DFT results

[GGA-PBE] Zn₂Cd₃S₄Te [No. 119], neutral Vac(Cd) defect (next to 4 S), cell size N_atoms = 30: highest spin magnetic moment among all atomic sites = 0.000 Bohr magnetons
[GGA-PBEsol] honeycomb Na₂IrO₃, Al(Ir) defect, with 25% aluminum: highest spin magnetic moment among all atomic sites = 0.692 Bohr magnetons
[GGA-PBE] TiNbO4 [F222]: highest spin magnetic moment among all atomic sites = 0.413 Bohr magnetons
[HSE] NbTa₂VSe₈ [No. 2] (remark: not the ground state): highest spin magnetic moment among all atomic sites = 2.246 Bohr magnetons
[GGA-PBEsol] ilmenite-type NiTiO₃ (remark: not the ground state): highest spin magnetic moment among all atomic sites = 1.478 Bohr magnetons [experiment: ordered moment 2.3 μB (for Ni, neutron diffraction)]
[r²SCAN] InGaCuO₄ [No. 160]: highest spin magnetic moment among all atomic sites = 0.688 Bohr magnetons
[GGA-PBE] L10 NiFe(110) surface, film thickness 10.7 Å: highest spin magnetic moment among all atomic sites = 2.975 Bohr magnetons
[r2SCAN+rVV10] Hf3SSe5 [P3m1], neutral S vacancy, 63-atom cell: highest spin magnetic moment among all atomic sites = 0.000 Bohr magnetons
[GGA-PBEsol] Ge₃Si₃N₈ [No. 6], neutral Vac(Ge) defect (site 1 of 3), cell size N_atoms = 28: highest spin magnetic moment among all atomic sites = 0.647 Bohr magnetons
[GGA-PBEsol] Pb₂TiRuO₆ [No. 87], F(O) defect (site 1 of 2), with 8.33% fluorine (remark: doubtful): highest spin magnetic moment among all atomic sites = 1.125 Bohr magnetons
[GGA-PBE] MgMn₃F₈ [No. 71], neutral Vac(F) defect (site 3 of 3), cell size N_atoms = 24: highest spin magnetic moment among all atomic sites = 4.618 Bohr magnetons
[r2SCAN+rVV10] GaS, neutral Vac(Ga) defect in a sheet, cell size N_atoms = 36: highest spin magnetic moment among all atomic sites = 0.174 Bohr magnetons
[PBE+U] NiO [R-3m]: highest spin magnetic moment among all atomic sites = 1.655 Bohr magnetons [experiment: ordered moment 2 μB (rhombohedral, for Ni, neutron diffraction)]
[rev-vdW-DF2] NiGa2S4 [C2/m]: highest spin magnetic moment among all atomic sites = 1.090 Bohr magnetons
[GGA-PBEsol] VCrF6 [R-3]: highest spin magnetic moment among all atomic sites = 2.907 Bohr magnetons, ΔE_mix vs. R3̄c VF₃ and R3̄c CrF₃ = 11.18 meV atom⁻¹
[GGA-PBE] Hf₄Sn₁₂PS₃₁ [No. 160]: highest spin magnetic moment among all atomic sites = 0.333 Bohr magnetons
[HSE] Co3Sn2S2 [R-3m]: highest spin magnetic moment among all atomic sites = 0.517 Bohr magnetons [experiment: ordered moment 0.28 μB (rhombohedral shandite, single crystal, for Co, 8 K, elastic neutron scattering)]
[HSE] TiVP₂Te₆ [No. 5], free-standing 2D crystal, 1-layer: highest spin magnetic moment among all atomic sites = 2.477 Bohr magnetons
[r²SCAN] CdSc2O4 [Fd-3m], neutral Sc vacancy, 28-atom cell: highest spin magnetic moment among all atomic sites = 0.493 Bohr magnetons
[GGA-PBEsol] O3-type NaCrS₂ [No. 166]: highest spin magnetic moment among all atomic sites = 2.681 Bohr magnetons [experiment: ordered moment 3 μB (O3-type layered, rhombohedral, for Cr, quoted experimental value)]
[vdW-DF2] VBrCl [Cm]: highest spin magnetic moment among all atomic sites = 2.740 Bohr magnetons
[GGA-PBEsol] Cr4S3Se3 [R3]: highest spin magnetic moment among all atomic sites = 2.587 Bohr magnetons
[LDA] epsilon-FeSi [P213], (001) surface, 8.8 Å film: highest spin magnetic moment among all atomic sites = 1.555 Bohr magnetons
[r²SCAN] HfVO₄ [No. 4]: highest spin magnetic moment among all atomic sites = 0.849 Bohr magnetons